Computed values

r²SCAN gives Pt₂LuGe [Pnma, No. 62] a calculated band gap of 0.00 eV. HSE06 gives CdCa₂As₂ [Cmc2₁, No. 36] a calculated band gap of 1.63 eV. In experiments on it, the band gap is 1.0 eV (UV/vis absorption). HSE06 gives AgAsSe [Pnma, No. 62] a calculated band gap of 0.05 eV. HSE06 predicts that GaCd₂AgTe₂S₂ [Fmm2, No. 42] has a calculated band gap of 1.50 eV. r²SCAN gives Zr₄₈Ge₁₆C [P2, No. 3] (without spin polarization) a calculated band gap of 0.00 eV. G0W0 with spin-orbit coupling gives Y₂K₂B₂TeO₁₀ [P2₁/c, No. 14] a calculated band gap of 6.19 eV. evGW0 predicts that N₂O₁₄S₃ [Cc, No. 9] has a calculated band gap of 7.70 eV. HSE06 gives Y3CoO6 [Cmc21] a calculated band gap of 3.32 eV. GW (G₀W₀@r²SCAN) predicts that zinc-blende AlP [F-43m] (start: r²SCAN) has a calculated band gap of 2.65 eV. Experiment gives it a band gap of 2.45 eV (300 K, indirect absorption edge). HSE06 gives wurtz-stannite GaCd₂AgS₄ a calculated band gap of 2.23 eV. Experiment gives it an optical gap of 2.15 eV (orthorhombic, 300 K). HSE06 predicts that tetraphosphorus trisulfide diiodide [P1̄, No. 2] has a calculated band gap of 2.89 eV. r²SCAN predicts that ZrNbN2 [R-3m] has a calculated band gap of 0.00 eV. G0W0 with spin-orbit coupling predicts that YSbSe₃ [Pnma, No. 62] has a calculated band gap of 1.50 eV. r²SCAN predicts that Al₃₁GaBa₁₆O₆₄ [P1, No. 1] has a calculated band gap of 4.70 eV. HSE06 gives In₃GeO₆ [Cmc2₁, No. 36] a calculated band gap of 0.00 eV. r²SCAN gives SnTi₃O₈ [Immm, No. 71] a calculated band gap of 2.21 eV.